Task: estimate the DFT-PBEsol result for K2Li2MoO4 (C2/m, #12).
Answer: formation energy -1.75 eV per atom

Task: estimate the vdW-DF2 result for Sr3MgO (Pm-3m, #221).
Answer: volume 30.8 Å3/atom

Q: What does DFT (LDA) give for BiAsS (Pnma, #62) (remark: doubtful: it includes the strain energy of another functional's geometry)?
A: The formation energy is -0.17 eV per atom.

Task: estimate the DFT-r2SCAN result for Fe6InSi (R-3m).
Answer: theoretical density 7.846 g/cm³, average nearest-neighbor distance 2.395 angstrom, a 4.168 angstrom, c-axis length 20.18 angstrom and average distance from the In site to its 14 nearest neighbors 2.761 angstrom

Task: estimate the SevenNet-l3i5 (machine-learned potential) result for Ag6GeSO8 (I41/amd, #141) (under biaxial strain of -1% in the (001) plane).
Answer: volume 14.5 Å3/atom
As measured, unstrained Ag6GeSO8 (I41/amd) has a volume of 14.42 Å³/atom (diffraction).

Task: estimate the DFT-PBEsol result for AuGa (P21/m, #11).
Answer: volume 17.2 Å3/atom
Measurements on AuGa (Pnma) find a volume of 17.14 Å³/atom (diffraction).

Task: estimate the r²SCAN+D3(BJ)-ATM result for C4H5IN2O (P-1).
Answer: direction-averaged hole mass m_h (harmonic mean) 3.249 m_0

Task: estimate the DFT-PBEsol result for Mn5Co (Amm2).
Answer: volume 10.2 Å3/atom

Task: estimate the HISS result for CuZnGa2 (Cmcm).
Answer: DOS near E_F (about ±0.2 eV) 0.241 states/eV per atom

Task: estimate the DFT-PBEsol result for Cs2SiH6 (Fm-3m, #225).
Answer: formation energy -0.26 eV per atom

Task: estimate the BEEF-vdW result for Rb2NaFeH6 (P-3m1).
Answer: formation energy -0.09 eV per atom

Task: estimate the DFT-PBEsol result for NaVF3 (Imma, #74).
Answer: B_0 79 GPa

Q: What does MACE-MPA-0 (machine-learned potential) give for BaMn2PAs (I4mm, #107)?
A: The volume is 19.5 Å3/atom.

Task: estimate the rev-vdW-DF2 result for FeCoSe (P-3m1, #164).
Answer: DOS near E_F (about ±0.2 eV) 0.752 states/eV per atom, spin polarization P close to the Fermi level -14.41 % and largest atomic spin magnetic moment 2.345 Bohr magnetons

Q: What does PBEsol+D3(BJ) give for AgCuZnSiSe4 (I-4, #82) (remark: doubtful: it includes the strain energy of another functional's geometry)?
A: The formation energy is -0.25 eV per atom.

Q: What does DFT-r2SCAN give for BaSrCr4O8 (P-31m, #162)?
A: The theoretical density is 4.464 g/cm³, the average nearest-neighbor distance is 1.989 angstrom, the a is 5.446 angstrom, the c-axis length is 8.123 angstrom and the average distance from the Cr site to its 4 nearest neighbors is 1.870 angstrom.

Q: What does DFT-r2SCAN give for HfZrCr6N8 (Fmmm, #69) (remark: not the ground state)?
A: The magnetic moment is 1.08 Bohr magnetons per atom.

Q: What does DFT-r2SCAN give for Co4NiSi5 (P4/m, #83)?
A: The magnetic moment is 0.15 Bohr magnetons per atom.

Q: What does PET-MAD-S 1.6+D3(BJ) (machine-learned potential) give for BeO (P42/mnm) (+3% biaxial strain in the (100) plane)?
A: The volume is 7.3 Å3/atom.
Experiment gives unstrained BeO (P42/mnm) a volume of 6.97 Å³/atom (diffraction).

Task: estimate the SevenNet-0 (machine-learned potential) result for Na4Ba2SrCaBi4 (C2/m).
Answer: B_0 22 GPa

Task: estimate the HSE06+D3 result for CaAt2 (P-3m1).
Answer: volume 44.8 Å3/atom

Q: What does DFT-HSE06 give for Na9PTe3 (Pm-3m, #221)?
A: The computed bandgap is 1.46 eV.

Q: What does DFT-PBEsol give for Ni2Te3 (R-3, #148)?
A: The second-order elastic constant C33 is 104.5 GPa, the second-order elastic constant C44 is 33.52 GPa, the ν_H is 0.314, the longitudinal wave speed c_L in a polycrystal is 3.957 km/s, the transverse sound velocity v_t of the polycrystalline aggregate is 2.060 km/s and the elastic-constant Debye temperature T_D is 251.3 K.

Task: estimate the MACE-MPA-0 (machine-learned potential) result for CsTmS2 (P63/mmc, #194).
Answer: formation energy -1.84 eV per atom